DFT results

| Formula | Symmetry | System | Theory | Remark | Result | measured |
|---|---|---|---|---|---|---|
| PtS2 | - | neutral V_Pt center in a sheet, 36-atom simulation cell, biaxially strained in-plane by +2% | GGA-PBE | - | conduction band minimum below the vacuum level 4.92 eV | - |
| half-Heusler YNiBi | - | neutral N_i center, 24-atom host supercell | GGA-PBE | - | calculated HOMO-LUMO gap 0.000 eV | - |
| triclinic ordered Cd0.5Zn0.5Te | P1, #1 | neutral Cu_i center, 32-atom cell, chemical potentials of the pure elements | GGA-PBE | doubtful: it includes the strain energy of another functional's geometry | E_f 2.37 eV | - |
| tetragonal PtPdSi | I-4m2, #119 | - | r²SCAN | - | volume per atom 15.4 Å³/atom | - |
| monoclinic ordered Cd0.8Hg0.2S | Cm, #8 | neutral V_S center (site 4 of 5), 30-atom host supercell | GGA-PBE | - | mean radial displacement of the defect's first coordination shell (positive outward) -0.065 Å; largest host-atom relaxation distance 1.444 Å | - |
| orthorhombic Ga2AlAsSb2 | Imm2, #44 | (100) surface plane, t_film = 8.5 Å | GGA-PBEsol | - | surface energy γ 0.61 J/m^2 | - |
| hexagonal BN | P-6m2, #187 | - | r²SCAN+rVV10 | - | calculated band gap 4.89 eV | optical gap 6.04 eV (deep-UV cryogenic micro-photoluminescence of the exciton) |
| hexagonal ordered Hf0.5Zr0.5N | P-6m2, #187 | - | GGA-PBE | doubtful | average electron speed at the Fermi level 4.725 10⁵ m/s | - |